Simulation summary

PBE+D3(BJ) predicts that monoclinic PtZrS4 [P2/m] (+3% [001] uniaxial strain) has an E(ε) − E(0) of 4.411 meV atom⁻¹ and an axial stress under uniaxial loading (tensile positive) of 2.349 GPa. DFT-r2SCAN gives tetragonal SnInLa4Si4 [P4/m] (pressurized to 3 GPa) a DOS near EF (about ±0.2 eV) of 0.425 states/eV per atom. PBE0@PBE predicts that trigonal Y2GaN3 [P3m1] has a calculated Eg (direct) of 2.407 eV. DFT-PBE gives calcite-type AlBO3 [R-3c] a density of 3.496 g cm⁻³, a ⟨dNN⟩ of 1.499 Å, an a-axis length of 4.506 Å, a length of lattice vector c of 13.90 Å and a mean Al-site bond distance (CN = 6) of 1.945 Å. Measurements on it find a = 4.464, c = 13.745 Å (diffraction). PET-OMat-S (machine-learned potential) predicts that tetragonal TiZrBa2O6 [P4/mmm] (ε_biax = -4.5% in the (001) plane) has an E(ε) − E(0) of 65.06 meV atom⁻¹ and an avg. in-plane stress (+ = tension) of -17.92 GPa. DFT-PBE gives 3C-SiC (+2% [001] uniaxial strain) a lowest zone-center optical phonon frequency (negative if imaginary) of 764.8 1/cm. DFT-PBEsol predicts that rhombohedral B6P [R-3m] ((10-10) in-plane biaxial strain of +2%, no out-of-plane cell relaxation) (remark: without LO-TO splitting) has a highest phonon wavenumber at q = 0 (without LO–TO splitting) of 1009 1/cm. DFT-PBEsol predicts that monoclinic VRuO4 [P21/c] (ε_biax = +2% in the (001) plane) has a DOS near EF (about ±0.4 eV) of 0.876 states/eV per atom, an E(ε) − E(0) of 10.27 meV atom⁻¹ and an avg. in-plane stress (+ = tension) of 9.314 GPa. PBE0 predicts that HfTiSi2O8 [P2] has a calculated band gap of 4.98 eV. DFT-PBEsol gives trigonal HfTiCrN3 [P3m1] (-1.2% [0001] uniaxial strain) a magnetization M of 0.00 μB/atom. WC predicts that tetragonal TiMgO3 [P4mm] (pressurized to 2.5 GPa) has a calculated band gap of 2.84 eV. As measured, TiMgO3 (geikielite, R-3) at ambient pressure has a band gap of 3.7 eV. BLYP gives Fe9Pt2Pd [P4/mmm] a magnetization M of 2.14 μB/atom. DFT-PBEsol gives a 2D sheet of Sn3TaSe8 (in-plane strain: +1%, biaxial) (remark: doubtful) a DOS near EF (about ±0.2 eV) of 0.247 states/eV per atom. r2SCAN+D3(BJ) predicts that monoclinic PtSn3S6Se2 [Cm] (pressurized to 1 GPa) has an a-axis length of 23.59 Å, a unit-cell edge length b of 3.660 Å, a length of lattice vector c of 6.327 Å, a density of 5.677 g cm⁻³, a ⟨dNN⟩ of 2.512 Å and a minimum distance from Sn to its nearest neighbors of 2.545 Å. DFT (LDA) gives hexagonal TiO2 [P6422] (ε_biax = -1% in the (0001) plane) a calculated Eg (direct) of 3.536 eV. Experimentally, unstrained TiO2 (anatase, I41/amd) has a smallest direct gap of 3.5 eV. DFT-r2SCAN predicts that SiGe7 [Cm] (at 4 GPa) has a maximum first-shell Ge–neighbour separation r_max of 2.430 Å and a relative volume change of -4.644 %.